Calculated properties

When SiC (P63mc) is measured, the longitudinal speed of sound is 13.5 km/s (4H) and the Debye temperature is 1300 K (4H, 300 K). When SiC (phase not stated) is measured, the transverse speed of sound is 7220 m/s (ceramic, sintered plate, average of nine points, ultrasonic pulse-echo). Calculations on 4H-carborundum with DFT-PBE yield a longitudinal sound speed in the polycrystalline material of 12.06 km/s, a transverse wave speed cT in a polycrystalline solid of 7.659 km/s and a Debye temperature from elastic wave velocities of 1145 K.
Calculations on NiPdSi2 in Pmc21 with DFT-PBEsol (remark: doubtful: it includes the strain energy of another functional's geometry) yield an enthalpy of formation of -0.58 eV per atom.
Calculations on InLi2Sb in P4/mmm (+1.6% biaxial strain parallel to (001)) with SCAN (remark: doubtful: the k-mesh, or the interpolation on it, may be too coarse) yield an E_strain of 1.109 meV/atom and an average in-plane normal stress (+ tensile, − compressive) of 0.879 GPa.
Calculations on L12 Pt3Ti (fixed VPt3 cell) with DFT-r2SCAN yield a stiffness matrix element C44 of 158.2 GPa, a Poisson's ratio (Voigt–Reuss–Hill average) of 0.304, a longitudinal sound speed in the polycrystalline material of 5.037 km/s, a transverse wave speed cT in a polycrystalline solid of 2.673 km/s and a Debye temperature from elastic wave velocities of 362.1 K.
With SevenNet-l3i5 (machine-learned potential), we obtain for NiCrTe2 in P-3m1 a stiffness matrix element C44 of 22.39 GPa, a Poisson's ratio (Voigt–Reuss–Hill average) of 0.390, a longitudinal sound speed in the polycrystalline material of 3.615 km/s, a transverse wave speed cT in a polycrystalline solid of 1.538 km/s and a Debye temperature from elastic wave velocities of 189.3 K.
Measurements on CaBa2TeO6 (cubic double perovskite (elpasolite type), Fm-3m) at ambient pressure find a = 8.354 Å (single crystal, 293 K, single-crystal X-ray diffraction). Measurements on CaBa2TeO6 (perovskite-type, Fm-3m) at ambient pressure find a density of 6.04 g/cm³ (X-ray density). Calculations on double perovskite CaBa2TeO6 (external pressure of 6 GPa) with DFT-PBEsol yield a unit-cell edge length a of 8.268 Å, a density ρ of 6.325 g/cm³, an average distance from each atom to its closest neighbor of 2.152 Å, a shortest Ca–neighbor distance in the first coordination shell of 2.212 Å, a first-shell Ca bond distance (max.) of 2.212 Å and a relative change in volume ΔV/V0 of -4.515 %.
With MACE-MPA-0+D3(BJ) (machine-learned potential), we obtain for Hf3Si3N8 in C2 a lowest ω_opt(Γ) (< 0 if imaginary) of 78.02 cm-1.
Calculations on VInNAs in P3m1 with DFT-r2SCAN yield a density of states within about 0.2 eV of the Fermi energy of 0.451 states/eV per atom, a spin polarization ratio near the Fermi energy of 37.46 % and a max. atomic spin moment ms of 1.325 μ_B.